Na$_4$Fe$_3$O$_6$ (space group C2/m, no. 12) / PBE+U / unit cell dimension a 8.023 Å / b lattice parameter 5.859 Å / unit-cell parameter c 8.117 Å / lattice parameter β (conventional cell) 91.60 deg
TiMo$_3$Se$_3$Te$_5$ (space group P3m1, no. 156), (0001) biaxial strain, ε = -1.5% / rev-vdW-DF2 / unit cell dimension a 3.435 Å / unit-cell parameter c 27.31 Å / ρ 7.202 g cm⁻³ / mean nearest-neighbour (NN) spacing 2.637 Å / shortest Mo–neighbor distance in the first coordination shell 2.555 Å / first-shell Mo bond distance (max.) 2.727 Å
Fe$_2$PtNi (space group Cmmm, no. 65) / PBE / unit cell dimension a 5.202 Å / b lattice parameter 7.417 Å / unit-cell parameter c 2.647 Å / ρ 11.88 g cm⁻³ / mean nearest-neighbour (NN) spacing 2.601 Å / shortest Ni–neighbor distance in the first coordination shell 2.601 Å
FeCoS$_2$ (space group R$\bar{3}$m, no. 166) / PBEsol / unit cell dimension a 3.295 Å / unit-cell parameter c 16.50 Å / ρ 5.744 g cm⁻³ / mean nearest-neighbour (NN) spacing 2.316 Å
TaNbCo$_6$ (space group P4/mmm, no. 123) / PBEsol / unit cell dimension a 3.585 Å / unit-cell parameter c 7.170 Å / ρ 11.31 g cm⁻³ / mean nearest-neighbour (NN) spacing 2.534 Å
AgTaO3 (space group Pm-3m) / PBEsol / unit cell dimension a 3.958 Å / ρ 9.023 g cm⁻³ / mean nearest-neighbour (NN) spacing 2.143 Å / shortest O–neighbor distance in the first coordination shell 1.979 Å / first-shell O bond distance (max.) 1.979 Å [lab value: AgTaO3 (perovskite type): density = 9.244 g/cm³ (X-ray cell volume)]
HfZrCN (space group R3m, no. 160) / PBEsol / unit cell dimension a 3.242 Å / unit-cell parameter c 15.90 Å / ρ 10.18 g cm⁻³ / mean nearest-neighbour (NN) spacing 2.283 Å / shortest Zr–neighbor distance in the first coordination shell 2.298 Å / first-shell Zr bond distance (max.) 2.316 Å
tin monosulfide (space group Pnma, no. 62), (010) biaxial strain, ε = -0.8% / PBEsol / unit cell dimension a 11.05 Å / b lattice parameter 4.008 Å / unit-cell parameter c 4.195 Å / ρ 5.390 g cm⁻³ / mean nearest-neighbour (NN) spacing 2.620 Å / shortest Sn–neighbor distance in the first coordination shell 2.620 Å [lab value: SnS (orthorhombic, Pnma): a = 4.329 Å (a, setting, XRD, on the paper's own axes); unstrained SnS (Pnma): density = 5.08 g/cm³ (288 to 298 K)]
L12 PdCu$_3$ (space group Pm$\bar{3}$m, no. 221) / PBE / unit cell dimension a 3.722 Å / ρ 9.565 g cm⁻³ / mean nearest-neighbour (NN) spacing 2.632 Å [lab value: a = 3.662 Å (α', ordered Cu3Au type)]
Ni$_8$Ge$_3$Si$_5$ (space group Cm, no. 8), uniaxial strain ε = -1.6% along [010] / PBEsol / unit cell dimension a 11.30 Å / b lattice parameter 6.616 Å / unit-cell parameter c 5.256 Å / ρ 6.998 g cm⁻³ / mean nearest-neighbour (NN) spacing 2.286 Å / shortest Si–neighbor distance in the first coordination shell 2.263 Å
MnFePt$_3$Ni$_3$ (space group P$\bar{4}$m2, no. 115), (001) biaxial strain, ε = -3% / PBE / unit cell dimension a 3.636 Å / unit-cell parameter c 7.803 Å / ρ 14.04 g cm⁻³ / mean nearest-neighbour (NN) spacing 2.571 Å / shortest Mn–neighbor distance in the first coordination shell 2.571 Å / first-shell Mn bond distance (max.) 2.747 Å
Ti$_2$CN (space group P4/mmm, no. 123) / PBE / unit cell dimension a 3.033 Å / unit-cell parameter c 4.288 Å / ρ 5.125 g cm⁻³ / mean nearest-neighbour (NN) spacing 2.144 Å / shortest Ti–neighbor distance in the first coordination shell 2.144 Å / first-shell Ti bond distance (max.) 2.145 Å
Ge$_5$STe$_4$ (space group I4/mmm, no. 139), external pressure of 1.5 GPa / PBE / unit cell dimension a 4.150 Å / unit-cell parameter c 29.21 Å / ρ 5.979 g cm⁻³ / mean nearest-neighbour (NN) spacing 2.832 Å / mean Ge-site bond distance (CN = 6) 2.933 Å
La$_2$Mn$_2$Ni (space group Cmce, no. 64) / PBE / unit cell dimension a 5.263 Å / b lattice parameter 10.35 Å / unit-cell parameter c 7.773 Å
In$_3$Ga$_2$AlSb$_6$ (space group Cm, no. 8), (001) biaxial strain, ε = -0.75% / PBEsol / unit cell dimension a 23.07 Å / b lattice parameter 4.444 Å / unit-cell parameter c 7.772 Å / ρ 5.479 g cm⁻³ / mean nearest-neighbour (NN) spacing 2.698 Å / shortest Al–neighbor distance in the first coordination shell 2.646 Å
PtSn$_4$ (space group Ccce, no. 68) / PBEsol / unit cell dimension a 6.425 Å / b lattice parameter 11.36 Å / unit-cell parameter c 6.420 Å / ρ 9.492 g cm⁻³ / mean nearest-neighbour (NN) spacing 2.787 Å [lab value: a = 6.418, b = 11.366, c = 6.384 Å (orthorhombic PtSn4, Ccce setting, diffraction refinement, on the paper's own axes)]
Ag$_2$MnInF$_7$ (space group Imma, no. 74) / PBE+U / unit cell dimension a 7.779 Å / b lattice parameter 11.11 Å / unit-cell parameter c 7.998 Å [lab value: a = 7.675, b = 10.856, c = 7.864 Å (on the paper's own axes)]
In$_3$AlN$_2$Sb$_2$ (space group Cmm2, no. 35), external pressure of 2 GPa / r²SCAN / unit cell dimension a 6.701 Å / b lattice parameter 8.521 Å / unit-cell parameter c 6.050 Å / ρ 6.180 g cm⁻³ / mean nearest-neighbour (NN) spacing 2.215 Å / shortest N–neighbor distance in the first coordination shell 1.846 Å
ZnReS$_4$ (space group P2/m, no. 10), external pressure of 6 GPa / PBEsol / unit cell dimension a 4.632 Å / b lattice parameter 3.603 Å / unit-cell parameter c 5.682 Å / ρ 6.652 g cm⁻³ / mean nearest-neighbour (NN) spacing 2.248 Å / shortest Re–neighbor distance in the first coordination shell 2.305 Å
TaWMo$_2$P$_4$ (space group Cm, no. 8) / PBE / unit cell dimension a 8.600 Å / b lattice parameter 3.256 Å / unit-cell parameter c 8.597 Å / ρ 9.472 g cm⁻³ / mean nearest-neighbour (NN) spacing 2.465 Å / lattice parameter β (conventional cell) 97.66 deg
Y2Bi2PCl (space group P3m1) / r2SCAN+D3(BJ) / unit cell dimension a 3.917 Å / unit-cell parameter c 26.12 Å / ρ 6.335 g cm⁻³ / mean nearest-neighbour (NN) spacing 2.923 Å
Mn$_3$Fe$_3$GaSi (space group R3m, no. 160), uniaxial strain ε = +0.5% along [0001] / PBE (remark: doubtful) / unit cell dimension a 4.021 Å / unit-cell parameter c 19.98 Å / ρ 7.661 g cm⁻³ / mean nearest-neighbour (NN) spacing 2.423 Å / shortest Fe–neighbor distance in the first coordination shell 2.379 Å / first-shell Fe bond distance (max.) 2.882 Å
Ti$_2$CrN$_3$ (space group Immm, no. 71) / PBE / unit cell dimension a 2.986 Å / b lattice parameter 4.217 Å / unit-cell parameter c 8.892 Å / ρ 5.628 g cm⁻³ / mean nearest-neighbour (NN) spacing 2.080 Å / shortest N–neighbor distance in the first coordination shell 2.070 Å
Ba$_2$HgB$_2$O$_6$ (space group R$\bar{3}$m, no. 166), external pressure of 2.5 GPa / PBE / unit cell dimension a 5.488 Å / unit-cell parameter c 17.94 Å / ρ 6.311 g cm⁻³ / mean nearest-neighbour (NN) spacing 1.737 Å / shortest Ba–neighbor distance in the first coordination shell 2.794 Å / first-shell Ba bond distance (max.) 3.211 Å